| compound | symmetry | system | theory | remark | electron effective mass [m_e] | experimental value |
|---|---|---|---|---|---|---|
| HfTiO4 | Pc | on the lattice of HfZrO4 | DFT-PBE | doubtful | 3.45 | - |
| GaAl5As6 | Pmm2 | +3% biaxial strain in the (001) plane, other dimensions held | PBE+D4 | - | 0.07 | - |
| GeSi6C7 | R3m | on the lattice of SnSi6C7 | GFN1-xTB (tight binding) | - | 0.54 | - |
| AlB3N3P | Pmm2, No. 25 | P = 3 GPa | PBEsol+D3 | - | 0.36 | - |
| Ga3AlP4 | Amm2 | at 6 GPa | rSCAN | doubtful | 0.45 | - |
| Pb2ZrTiO6 | P4/mmm | - | r2SCAN+rVV10 | doubtful | 0.80 | - |
| Ga6P4SbAs | Pm, No. 6 | (001) plane strained biaxially by -2.4% | DFT-PBEsol | doubtful | 0.17 | - |
| Sr2OS | R-3m, No. 166 | - | DFT-PBEsol | - | 0.44 | - |
| Pb3HfTi2O9 (lead hafnium titanium oxide) | Cm, No. 8 | - | DFT-PBEsol | doubtful | 0.85 | - |
| InGaAlP3 | Imm2 | - | DFT-PBEsol | doubtful | 0.16 | - |
| ordered Ge1.5Si1.5N4 | Pm, No. 6 | - | DFT (LDA) | - | 0.44 | - |
| Ta2O5 (tantalum oxide) | C2/m, No. 12 | (001) plane strained biaxially by -1.5% | optB88-vdW | - | 0.46 | - |
| ordered W0.5Mo0.5Te2 | - | 2D slab, +0.8% equibiaxial in-plane strain | PW91 | - | 0.40 | - |
| YAlN2 (yttrium aluminum nitride) | Pmmn, No. 59 | - | DFT-PBE | doubtful | 0.34 | - |
| ordered Mg0.125Zn0.875S | P3m1, No. 156 | - | DFT-PBE | - | 0.18 | - |
| BaSrZr2O6 | P4/mmm | -0.8% uniaxial strain along [100] | DFT-PBEsol | - | 0.49 | - |
| MgSnS2 | P4mm | - | rev-vdW-DF2 | - | 0.35 | - |
| MgZnHgTe3 (magnesium zinc mercury telluride) | Imm2, No. 44 | (001) plane strained biaxially by +2% | DFT-PBEsol | - | 0.07 | - |
| BaSr2Ti3O9 (barium strontium titanium oxide) | P4/mmm, No. 123 | +1.5% [110] uniaxial strain | DFT-PBEsol | - | 0.55 | - |
| rutile NiF2 | - | (001) plane strained biaxially by +1.6% | PBE+U | - | 0.49 | - |
| BaPb2Sn3O9 (barium lead tin oxide) | P4/mmm, No. 123 | - | optB88-vdW | doubtful: the gap is so narrow that the bands may be inverted | 0.16 | - |
| AgReO4 | I41/a | - | PBEsol+U | - | 0.96 | - |
| ferroelectric TaLiO3 | R3c, No. 161 | (0001) plane strained biaxially by +3.6% | GLLB-SC | doubtful | 1.30 | - |
| Sn2HfSiO8 | Pmmm, No. 47 | (001) plane strained biaxially by -1% | rSCAN | - | 0.33 | - |
| ordered Ga0.875Al0.125P | P-4m2, No. 115 | (001) plane strained biaxially by -2.4% | DFT-PBEsol | - | 0.32 | - |
| pre-perovskite TiPbO3 | I4/m, No. 87 | - | r2SCAN+rVV10 | - | 1.11 | - |
| SnGeS3Se | P1, No. 1 | (001) plane strained biaxially by +1.5% | DFT (LDA) | - | 0.26 | - |
| PbZnSnSe4 (lead zinc tin selenide) | I-4, No. 82 | - | DFT-PBEsol | - | 0.73 | - |
| YScAl2O6 (yttrium scandium aluminum oxide) | P-3m1, No. 164 | - | DFT-PBEsol | - | 0.42 | - |
| 15R-ZnS | - | [11-20], [1-100] shear strain component = +4.5% | mBJ | - | 0.27 | unstrained ZnS (F-43m): electron mass = 0.2 m_e (infrared cyclotron resonance in pulsed fields) |
| paratellurite (TeO2) | - | -3.6% uniaxial deformation along [110], cell otherwise fixed | DFT-PBEsol | - | 0.68 | - |
| K3Sb | P63/mmc | at 4 GPa | GLLB-SC | - | 0.28 | - |